Formula  Symmetry  System  Theory  Remark  Result  experiment
CIn2N2O2  P6_3/mmc  -  HSE06  -  calculated band gap 3.33 eV  -
defect chalcopyrite manganese gallium selenide  -  uniaxially strained by -0.5% along [001]  HSE06  -  calculated band gap 2.53 eV  MnGa2Se4 (I-4): optical gap = 2.5 eV (at 298 K, from a Tauc plot of absorption, on a single crystal)
Hf4ZrS9Se  P3m1  -  rev-vdW-DF2  -  formation energy per atom -1.69 eV/atom  -
Al2NP  Pmn21  -  HSE06  doubtful  directional harmonic mean hole mass ⟨1/m_h*⟩⁻¹ 0.402 m_0  -